Simulation summary

Calculations on cubic caesium silver bismuth chloride (external pressure of 4 GPa) with GGA-PBEsol yield a V/N of 27.5 Å³ per atom. Experimentally, Cs2AgBiCl6 (Fm-3m) at ambient pressure has a volume of 31.43 Å³/atom (293 K, diffraction).
Calculations on aluminium arsenide with PBE+D3 (remark: doubtful) yield a V/N of 23.0 Å³ per atom. Measurements on it find a volume of 22.67 Å³/atom (diffraction).
With r²SCAN, we obtain for alpha-elemental tin (+1.6% equibiaxial strain in (110)) a V/N of 36.2 Å³ per atom. Experiment gives unstrained Sn (Fd-3m) a volume of 34.19 Å³/atom (diffraction).
Calculations on rocksalt barium monoselenide (-2% equibiaxial strain in (001)) with GGA-PBE yield a V/N of 36.6 Å³ per atom. As measured, unstrained BaSe (Fm-3m) has a volume of 35.94 Å³/atom (diffraction).
Calculations on ordered Ga<sub>0.5</sub>Al<sub>0.5</sub>N [P4/mmm] (+2.4% equibiaxial strain in (001)) with PET-OMat-S (machine-learned potential) yield a V/N of 9.3 Å³ per atom.
With GGA-PBE, we obtain for yttrium hypocarbide [R-3m] (+3% equibiaxial strain in (0001)) a V/N of 24.1 Å³ per atom. As measured, unstrained Y2C (R-3m) has a volume of 22.71 Å³/atom (diffraction).
With optB88-vdW, we obtain for columbium carbide [P-6m2] a V/N of 11.8 Å³ per atom. When NbC (Fm-3m) is measured, the volume is 11.16 Å³/atom (diffraction).
With r²SCAN, we obtain for α-elemental gallium (external pressure of 10 GPa) a V/N of 17.1 Å³ per atom. Experimentally, Ga (Cmce) at ambient pressure has a volume of 19.59 Å³/atom (diffraction).
With optB88-vdW, we obtain for YRu<sub>2</sub>Si<sub>2</sub> [I4/mmm] a V/N of 16.7 Å³ per atom.
Calculations on AuCu3-type YSn<sub>3</sub> with r²SCAN yield a V/N of 25.9 Å³ per atom.
With MACE-MPA-0 (machine-learned potential), we obtain for zinc metagermanate [R-3c] a V/N of 11.6 Å³ per atom.
Calculations on β-carborundum (+1% equibiaxial strain in (110)) with MEAM (force field) yield a V/N of 10.5 Å³ per atom. In the lab, unstrained SiC (F-43m) shows a volume of 10.35 Å³/atom (diffraction).
Calculations on L12 ZrIr<sub>3</sub> with r²SCAN yield a V/N of 15.5 Å³ per atom. When ZrIr3 (Pm-3m) is measured, the volume is 15.29 Å³/atom (diffraction).
With GGA-PBE, we obtain for rocksalt barium monosulfide [Fm-3m] (external pressure of 4 GPa) a V/N of 30.6 Å³ per atom. Measurements on BaS (Fm-3m) at ambient pressure find a volume of 32.58 Å³/atom (diffraction).
Calculations on common salt (+0.75% equibiaxial strain in (001)) with optB88-vdW yield a V/N of 22.1 Å³ per atom. Measurements on unstrained NaCl (Fm-3m) find a volume of 22.43 Å³/atom (298 K, diffraction).
Calculations on antifluorite K2Se [Fm-3m] (at 2 GPa) with PET-OMAD-S+D3(BJ) (machine-learned potential) yield a V/N of 31.8 Å³ per atom. In experiments on K2Se (Fm-3m) at ambient pressure, the volume is 37.69 Å³/atom (diffraction).
With PET-OMAD-S (machine-learned potential), we obtain for AlBN<sub>2</sub> [P-4m2] a V/N of 8.1 Å³ per atom.
With rigid-ion Morse (force field), we obtain for MgZn2O3 [I-4m2] (+4.5% uniaxial strain along [001]) a V/N of 11.9 Å³ per atom.
Calculations on TaWCu<sub>2</sub> [Fm-3m] with PET-MAD-S 1.6 (machine-learned potential) yield a V/N of 14.1 Å³ per atom.
With PET-MAD-S 1.6 (machine-learned potential), we obtain for Al<sub>2</sub>BAs<sub>3</sub> [P3m1] a V/N of 19.9 Å³ per atom.
With GGA-PBEsol, we obtain for Ti2AlC MAX phase [P63/mmc] (-0.75% biaxial strain in the (0001) plane) a V/N of 13.5 Å³ per atom.
Calculations on B2NAs [P-4m2] (+3% uniaxial strain along [110]) with revTPSS yield a V/N of 9.7 Å³ per atom.
With r²SCAN, we obtain for alpha-diplatinum silicide (external pressure of 2.5 GPa) a V/N of 15.3 Å³ per atom. Experiment gives Pt2Si (I4/mmm) at ambient pressure a volume of 15.49 Å³/atom (diffraction).
Calculations on TiTaMoAl<sub>5</sub> [P4/mmm] with r²SCAN yield a V/N of 15.7 Å³ per atom.
With PBE+D3, we obtain for SrGaSnH [P3m1] (uniaxial [0001] strain of +1.5%) a V/N of 22.4 Å³ per atom. Experimentally, unstrained SrGaSnH (P3m1) has a volume of 22.59 Å³/atom (diffraction).
With GGA-PBEsol, we obtain for ScTlSe2 [R-3m] a V/N of 24.9 Å³ per atom.
Calculations on zinc monoselenide with GGA-PBEsol yield a V/N of 22.3 Å³ per atom. Measurements on it find a volume of 22.76 Å³/atom (diffraction).
Calculations on NbMoCN [P3m1] with GGA-PBE yield a V/N of 10.7 Å³ per atom.
With LAK, we obtain for Heusler LiAg<sub>2</sub>Sn a V/N of 19.8 Å³ per atom. Measurements on it find a volume of 17.90 Å³/atom (293 K, diffraction).
Calculations on B2NP [P-4m2] with GFN1-xTB (tight binding) yield a V/N of 8.8 Å³ per atom.
Calculations on hexagonal close-packed metallic silver (external pressure of 4.5 GPa) with SCC-DFTB (tight binding) yield a V/N of 18.5 Å³ per atom. In the lab, Ag (P63/mmc) at ambient pressure shows a volume of 17.81 Å³/atom (diffraction).
With r²SCAN, we obtain for α-germanium(II) telluride (+0.75% equibiaxial strain in (0001)) a V/N of 28.1 Å³ per atom. Measurements on unstrained GeTe (Fm-3m) find a volume of 27.16 Å³/atom (diffraction).